Calculated properties

K3Ba2Bi5O15 [R-3m]; r²SCAN+rVV10; B_0 127 GPa
HfPd2Ag3 [P4/mmm], (001) surface; PBEsol; surface energy σ 1.3 J/m2
HfWRe2N6 [Amm2]; r2SCAN; average volume per atom 11 Å^3/atom
SbAs9Cl26 [P-1]; HSE06; theoretical energy band gap 2.1 eV
tin sesquisulfide (0001) surface [R-3m]; r²SCAN+rVV10; surface energy σ 0.1 J/m2
CaTm5MgS8 (001) surface [Immm]; r2SCAN; surface energy σ 0.7 J/m2
BaTaNbO6 [R3]; r²SCANh (remark: without LO-TO splitting); highest phonon wavenumber at q = 0 (without LO–TO splitting) 812 cm^-1
orthorhombic indium monosulfide; r²SCAN+rVV10 with independent particles and HSE06's gap, where absorption reaches 1 per μm (remark: by direct transitions alone, 0.62 eV above the indirect gap); absorption onset (α = 1 μm⁻¹) 2.42 eV
BeAl2Se4 [P-42m]; r²SCAN+rVV10; heat of formation -1.0 eV atom⁻¹
Sr2Si(CN2)4 [I-42m]; r²SCANh; net magnetization 0.0 Bohr magnetons per atom
LaO(O2) [Cmcm], (010) face; r2SCAN; surface energy σ 0.3 J/m2
Nb3S4 [P6_3/m], spin-orbit: if heavy; anisotropic Eliashberg theory in r²SCAN; anisotropic Migdal–Eliashberg critical temperature T_c (r²SCAN, SOC-corrected where applicable) 8.8 K
RbKSi6As6 [Pmc2_1]; HSE06; theoretical energy band gap 2.0 eV
Mg3Sc4O8 [R-3m]; r2SCAN; average volume per atom 11 Å^3/atom
CuTaCOF6 (100) surface [P2_13]; r²SCAN+U+rVV10; surface energy σ 0.1 J/m2
Sc8O7 [R-3m]; isotropic Eliashberg theory in r²SCAN; superconducting T_c within the isotropic approximation to Eliashberg theory 15.8 K
ScH3 [R-3c]; r2SCAN; crystallographic density D_x 1.74 g/cm^3; ΔE vs. competing phases 347 meV/atom; E_coh 3.01 eV atom⁻¹
SnTe3 (001) surface [P4/mmm]; r²SCAN+rVV10; surface energy σ 0.3 J/m2
K2SrCr2O8 [R-3m]; r²SCAN+rVV10; crystallographic density D_x 3.50 g/cm^3; ΔE vs. competing phases -14 meV/atom; E_coh 4.99 eV atom⁻¹
Na4CoGa3O8 (01-12) surface [R-3m], no spin; r²SCAN+rVV10; surface energy σ 1.0 J/m2
Cu2Mn3S4 [Cc]; r2SCAN; heat of formation -0.8 eV atom⁻¹
BaInO [P4/mmm]; r2SCAN; B_0 56 GPa
Rb2CoO4 [Pnma]; r²SCAN+U; crystallographic density D_x 3.85 g/cm^3
MgCrIrS4 [Imma], temperature: 300; r2SCAN; fractional four-phonon contribution to the inverse lifetime of heat-carrying phonons at room temperature from Boltzmann transport theory at the r2SCAN level 3.4 %; phonon mean free path at which the normalized cumulative κ_L reaches 0.5 (BTE with r2SCAN, T = 300 K) 182.2 nm
rutile TaO2 [P42/mnm]; r2SCAN; heat of formation -2.8 eV atom⁻¹
Sc2AlN [P6_3/mmc], spin-orbit: if heavy; phonons alone in r²SCAN, at 300 K; intrinsic (phonon-limited) resistivity ρ_e-ph at room temperature (r²SCAN plus SOC correction, if any) 35.33 μΩ cm; electron MFP at room temperature (r²SCAN, incl. SOC correction if any) 4.1 nm
pyrochlore bismuth pyrotitanate (411) surface; r2SCAN (remark: perhaps lowered by a distortion); surface energy σ 1.0 J/m2
C49 TiSi2 [Cmcm]; r²SCAN+rVV10; average volume per atom 14 Å^3/atom; vs measured: TiSi2 (Fddd): volume 14.14 Å³/atom (diffraction)
NdTiNbO6 [P3]; r2SCAN; B_0 148 GPa
Fe3Zn [Pm-3m]; revTPSS; average volume per atom 12 Å^3/atom
B3N3H2 [P2_1/m]; r²SCAN+rVV10; shear modulus 32 GPa; Young's modulus 81 GPa
stannite-type Ag2ZnGeS4 (110) surface; r2SCAN; surface energy σ 0.5 J/m2